First-principles data

Compound, Space group, System, Method, Result, observed
rock-salt BaO, "Fm-3m, No. 225", on the r2SCAN structure, QSGW with the vertex, computed least direct gap 4.71 eV, "smallest direct gap 3.98 eV (NaCl type, single crystal, 2 K, direct gap at X point)"
K2CuIn3Se6, C2/c, -, r2SCAN, volume 29.5 Å³ per atom, "volume 28.88 Å³/atom (293 K, diffraction)"
scheelite-type MoO4Sr, -, -, r2SCAN, lattice constant a 5.411 Å; lattice constant c 11.987 Å, "a = 5.39, c = 12.021 Å (diffraction)"
rock-salt PbSe, Fm-3m, -, revPBE+D3, volume 28.5 Å³ per atom, "volume 28.67 Å³/atom (298 K, diffraction)"
CGeV2, "P63/mmc, No. 194", -, r²SCAN+D3, elastic constant C33 322 GPa; elastic constant C44 176 GPa; elastic constant C66 87.6 GPa, -
Na2CdGe2S6, Cc, on the r2SCAN structure, HSE06, computed least direct gap 3.43 eV, -
In4P6S18, "P21/c, No. 14", on the r2SCAN+rVV10 structure, LC-ωPBE, computed least direct gap 7.64 eV, -
tetragonal scheelite BiO4V, "I41/a, No. 88", -, r²SCAN+rVV10, lattice constant a 5.107 Å; lattice constant c 11.564 Å, "a = 5.147, c = 11.722 Å (tetragonal scheelite type)"
ZnTe, F-43m, -, LDA, TO phonon at Γ 188 cm⁻¹, "zone-centre TO phonon 180 cm⁻¹ (zincblende, infrared absorption)"
face-centered cubic Pd, -, -, rev-vdW-DF2, isotropic shear modulus 47.4 GPa; isotropic Young's modulus 131 GPa; isotropic Poisson's ratio 0.379; elastic constant C11 215 GPa; elastic constant C12 163 GPa; elastic constant C13 163 GPa, "shear modulus 46 GPa, Young's modulus 121 GPa, Poisson's ratio 0.39 (polycrystal, 295 K), C11 222.13 GPa (single crystal, 293 K, ultrasonic), C12 176.04 GPa (single crystal, 300 K)"
O'3-NaNiO2, C2/m, -, B3LYP, bulk modulus 120 GPa, "bulk modulus 119.6 GPa (monoclinic Jahn-Teller distorted layered, 290 K, high-pressure neutron powder diffraction)"
red bronze KMo3O9, -, -, MS2, lattice constant a 14.826 Å; lattice constant b 7.672 Å; lattice constant c 6.388 Å; cell angle β 92.55 degrees, -
Mn5Si3-type Si3Y5, -, -, revPBE+D3, volume 23.6 Å³ per atom, -
argyrodite-type Ag7AsS6, -, -, HSEsol, volume 20.1 Å³ per atom, volume 20.52 Å³/atom (diffraction)
beta-Bi2Mo2O9, -, -, revTPSS, volume 14.9 Å³ per atom, volume 14.81 Å³/atom (diffraction)
F4MgSr, "P21, No. 4", -, vdW-DF2, volume 14.0 Å³ per atom, "volume 13.31 Å³/atom (298 K, diffraction)"
Heusler HfRu2Sn, -, -, r²SCAN0, computed band gap 1.10 eV, -
chalcopyrite CuGaTe2, -, -, r²SCAN+D3, elastic constant C33 81.8 GPa; elastic constant C44 38.5 GPa; elastic constant C66 38.9 GPa, -
BFe2O12P3, "P63/m, No. 176", -, revTPSS, computed least direct gap 1.66 eV, -
orthorhombic C3Cr7, -, -, HSE06, spin moment of Cr 2.94 μB, -
Si3U, "Pm-3m, No. 221", -, r2SCAN, volume 16.3 Å³ per atom, volume 16.44 Å³/atom (diffraction)
CsLaO12P4, "P21, No. 4", -, r²SCAN+D4, computed band gap 6.12 eV, -
rock-salt SnTe, Fm-3m, -, "PET-MAD (a learned potential that was trained on r²SCAN), at its own relaxed structure and not DFT's", volume 32.5 Å³ per atom, volume 31.55 Å³/atom (diffraction)
HgCr2Se4, Fd-3m, -, LAK, energy of formation -0.62 eV per atom, -